First-principles data

LDA predicts that Au5GaSb [P4/mmm] has a D(E) averaged from about 0.2 eV below to about 0.2 eV above E_F of 0.260 states/eV per atom.

GGA-PBEsol predicts that Sc4PSe3 [Pm-3m] (+2% (111) biaxial strain, out-of-plane dimension fixed) has a D(E) averaged from about 0.2 eV below to about 0.2 eV above E_F of 0.495 states/eV per atom, a strain energy of 9.921 meV atom⁻¹ and an average of the two in-plane principal stresses (tension taken as positive) of 3.954 GPa.

r²SCAN+rVV10 predicts that Y4NiCu3 [P4/mmm] has a ΔE_f of -0.25 eV per atom.

GAM gives MgHgS2 [I41/amd] a D(E) averaged from about 0.2 eV below to about 0.2 eV above E_F of 0.139 states/eV per atom.

GGA-PBEsol gives SnGe5Se5Te [P3m1] an incompressibility of 47 GPa.

HSE gives B2 CoFe ((110) biaxial strain, ε = -2.4%) (remark: without LO-TO splitting) a highest phonon wavenumber at q = 0 (without LO–TO splitting) of 312 cm^-1.

PET-OMAD-S (machine-learned potential) gives Pt [Cmcm] an average volume per atom of 15.1 A^3/atom. Experiment gives Pt (Fm-3m) a volume of 15.08 Å³/atom (diffraction).

GGA-PBEsol gives Cs2Bi2O5 [P1] (ε = -2.25% along [100], all other strain components zero) a strain energy of 2.911 meV atom⁻¹ and an axial stress under uniaxial loading (tensile positive) of -1.846 GPa.

LDA predicts that Mn2FeGe [P4/mmm] has a net magnetic moment μ of 1.39 μ_B/atom.

r²SCAN predicts that NaAuCdSiS2Se2 [P1] (in the NaAgCdSiS2Se2 lattice) has a static dielectric constant of 9.1.

HSE06+D3(BJ) predicts that ScSiTe3 [P-31m] has a calculated band gap of 1.01 eV.

r²SCAN+rVV10 gives barium aluminum tantalate (Ba2AlTaO6) [Fm-3m] a ΔE_f of -3.38 eV per atom.